formula, space group, case, observed, theory, remark, result
orthorhombic NiO3Pd2, Cccm, -, -, r2SCAN+U, -, net moment 0.0 μB/atom
monoclinic AsCu3HgMnO6, C2, -, -, r2SCAN+U, -, energy of formation -1.0 eV/atom
MoMn4OsZn2C, Pmmm, -, -, revTPSS, -, energy of formation 0.0 eV/atom
tetragonal Cu2Nd2O6Sr, I4/mmm, -, -, r²SCAN, 4f moments left out, net moment 0.0 μB/atom
monoclinic BaTe6W2Zn, P2, -, -, r²SCAN, -, density 6.75 g/cm³; energy above competing phases 68 meV/atom; cohesive energy 3.85 eV/atom; states at Fermi level 0.12 per eV per atom
tetragonal AlB2Rh5Sc2, P4/mbm, -, -, the RPA on formation and cohesion (on r2SCAN's orbitals), -, formation energy by the RPA -0.95 eV per atom; cohesive energy by the RPA 6.01 eV per atom
trigonal Fe2Ir4LiMg2V3, P-3m1, -, -, r²SCAN, -, density 11.23 g/cm³; energy above competing phases 136 meV/atom; cohesive energy 5.03 eV/atom; states at Fermi level 0.471 per eV per atom
orthorhombic Fe2HfRh3Sn3Ti2, Imm2, -, -, r²SCAN, -, net moment 0.0 μB/atom
Au2CSe, Cmcm, -, -, r2SCAN+rVV10, -, calculated band gap 0.0 eV
rhombohedral BaF6Mn, R-3m, -, -, r2SCAN+U, -, bulk modulus 60 GPa
antimonselite (antimony selenide), -, -, volume 26.92 Å³/atom (diffraction), r2SCAN+rVV10, -, volume 28 Å³/atom
monoclinic CrCuFePtW4, P2_1/m, -, -, r²SCAN, -, energy of formation 0.0 eV/atom
orthorhombic Lu2NiO5, Immm, -, -, r2SCAN+U, the magnetic order is undecided, net moment 0.0 μB/atom
monoclinic NbNi2Ti, P2_1/c, -, -, r²SCAN, -, volume 14 Å³/atom
tetragonal AlHf6P2, I4/mcm, -, -, r2SCAN+rVV10, -, energy of formation -0.9 eV/atom
tetragonal As4B2CdZn, I-42m, (1 1 0) facet, -, r2SCAN+rVV10, -, surface energy 0.8 J/m2
triclinic Cd4CoMo12O48Zn7, P1, -, -, r2SCAN+U, -, shear modulus 24 GPa; Young's modulus 64 GPa
LiBeTiF7, P213, -, -, r2SCAN+U, -, bulk modulus 25 GPa
orthorhombic RhVO4 (rhodium vanadate), Pnc2, -, -, HSE06, -, bulk modulus in HSE06 211 GPa; shear modulus in HSE06 89 GPa; Young's modulus in HSE06 235 GPa
cubic Fe3O6W, Pa-3, -, -, r2SCAN+U, -, bulk modulus 123 GPa
cubic CrSeBr (chromium selenide bromide), F-43m, transition: Néel, -, r2SCAN+rVV10 fit to orders, -, mean-field Néel temperature by the fit to orders 352 K; Curie-Weiss temperature by the fit to orders 326 K; magnon bandwidth by the fit to orders 83 meV
trigonal AlB, P-3m1, -, -, r²SCAN, -, density 2.97 g/cm³; cohesive energy 4.90 eV/atom; states at Fermi level 0.184 per eV per atom
BaSrCa2Si2, P21/m, -, -, r²SCAN, -, energy of formation -0.5 eV/atom
monoclinic BiS5Sb2, C2, -, -, r2SCAN+rVV10, -, energy of formation -0.3 eV/atom